At the r²SCAN+U level, monoclinic Al1 Fe1 O3 in C2/m shows a maximum local magnetic moment of 3.73 μB, a saturation magnetization of 0.00 T and an E(lowest non-FM order) − E(FM) of -162.1 meV per magnetic atom. Experimentally, Al1 Fe1 O3 (orthorhombic, Pna21) has a saturation moment per atom of 0.08 μB (powder, approximate, spontaneous magnetization per Fe). According to r²SCAN+U, Nb2VO4 in C2/m has an enthalpy of formation of -2.47 eV atom⁻¹. According to r2SCAN meta-GGA, orthorhombic Er1 Fe3 N4 in Pnma (spin-unpolarized) has a ρ of 7.90 g/cm3 and a N(E_F) of 0.737 per eV per atom. At the HSE06 hybrid DFT level, orthorhombic Al1 Ga3 N4 in Pmn21 shows a calculated direct gap E_g^dir of 3.82 eV, a ρ of 5.45 g/cm3 and an E_compound − E_competing phases of 2 meV/atom. Measurements on Al1 Ga3 N4 (alloy, P63mc) find a band gap of 3.95 eV (film, 106 nm, 300 K, spectroscopic ellipsometry). At the r2SCAN meta-GGA level, monoclinic Ge2 N5 Ti1 Zr1 in P21/m shows an enthalpy of formation of -0.92 eV atom⁻¹. According to r2SCAN meta-GGA, GeRu2O5 in Pmn21 (remark: the magnetic order is undecided) has a saturation magnetization of 0.06 T and a magnitude of the spin polarisation P at the Fermi energy of 15 %. According to r2SCAN meta-GGA, orthorhombic O4 Rh1 Zn2 in Imma (spin-unpolarized) has an enthalpy of formation of -1.28 eV atom⁻¹. According to r²SCAN+rVV10, hexagonal Nb2 Ta1 Te5 in P63/mmc has an enthalpy of formation of -0.47 eV atom⁻¹. At the r²SCAN+rVV10 level, trigonal In1 Pt1 S4 in P3 shows an average volume per atom of 22.6 A^3/atom. At the r²SCAN+rVV10 level, BiRuO5 in P-1 shows an average volume per atom of 13.1 A^3/atom. At the the RPA on formation and cohesion (on r²SCAN's orbitals) level, hexagonal C1 Pt3 Zr5 in P63/mcm (remark: from hcp Zr) shows a formation energy in the random phase approximation of -0.95 eV atom⁻¹. At the r2SCAN meta-GGA level, rhombohedral Cd1 Fe2 O6 Sr1 in R32 shows a shear modulus of 64 GPa and a modulus of elasticity in tension of 172 GPa. According to r2SCAN meta-GGA, triclinic Sb3 Sr3 V1 in P-1 has an average volume per atom of 33.0 A^3/atom. At the r2SCAN meta-GGA level, L10 FePd in P4/mmm shows an average volume per atom of 13.7 A^3/atom. According to r²SCAN+U, triclinic C2 Mn1 O6 Sr1 in P-1 has a ρ of 3.65 g/cm3 and an E_compound − E_competing phases of 33 meV/atom. At the r2SCAN meta-GGA level, Cr5CoGa3 in I4mm shows an enthalpy of formation of -0.07 eV atom⁻¹. At the RPBE against the same mixture relaxed again level, Ge2SiO6 in P42/mnm (compare: mixture) shows a RPBE reaction energy for formation from the competing phases of 115 meV/atom. According to r2SCAN meta-GGA, CrWN2 in P-3m1 has a compression modulus of 330 GPa. At the r2SCAN meta-GGA level, monoclinic Ca1 Ir1 La2 O6 in P21/m shows an enthalpy of formation of -2.77 eV atom⁻¹. According to r²SCAN+rVV10, Ga2TaTe5 in P21/c has an enthalpy of formation of -0.37 eV atom⁻¹. At the r²SCAN+U level, Ni3TiO5 in P3 (remark: the magnetic order is undecided) shows a net magnetization of 0.07 μB/atom. According to r2SCAN meta-GGA, orthorhombic B4 Mg5 in Immm has an enthalpy of formation of -0.02 eV atom⁻¹. According to r2SCAN meta-GGA, rhombohedral C2 Re2 Ta1(10-11) in R-3m has a work function Φ of 4.89 eV. At the r²SCAN+rVV10 level, cubic Cd1 Cr2 Te4 in Fd-3m shows an average volume per atom of 27.9 A^3/atom.